DFT results

At the GW (G₀W₀@PBE) level, h-boron nitride shows a calculated VBM–CBM gap of 5.07 eV. Measurements on BN (P63/mmc) find a band gap of 5.97 eV (hexagonal, single crystal).
At the HSE06@PBE level, tetragonal barium dioxide ((110) biaxial strain, ε = +1%) shows a calculated VBM–CBM gap of 3.98 eV.
According to GGA-PBE, orthorhombic Li<sub>2</sub>CoCl<sub>4</sub> (Cmmm, no. 65) (+1.6% strain along the [100] axis, no transverse cell relaxation) has a calculated VBM–CBM gap of 0.24 eV.
At the PBEsol+D3 level, tetragonal ordered Ga<sub>0.75</sub>Al<sub>0.25</sub>As (I-42m, no. 121) shows a calculated VBM–CBM gap of 0.90 eV. Experiment gives Ga0.75Al0.25As (alloy, F-43m) a band gap of 1.81 eV (film, 300 K, direct, reflectivity).
According to WC, trigonal CsTlHfF<sub>6</sub> (P3m1, no. 156) has a calculated VBM–CBM gap of 5.85 eV.
At the LDA level, alpha-trisilicon tetranitride ((0001) biaxial strain, ε = -2.25%) shows a calculated VBM–CBM gap of 5.00 eV. As measured, unstrained Si3N4 (P31c) has an optical gap of 5.6 eV (powder, diffuse reflectance edge).
At the GFN1-xTB (tight binding) level, orthorhombic TaW<sub>3</sub>S<sub>8</sub> (Pmm2, no. 25) ((010) biaxial strain, ε = -3%) shows a calculated VBM–CBM gap of 0.00 eV.
At the PBE0@PBE level, orthorhombic ZrSi<sub>2</sub>O<sub>6</sub> (C222, no. 21) (under biaxial strain of +4.5% in the (001) plane, other dimensions fixed) shows a calculated VBM–CBM gap of 7.17 eV.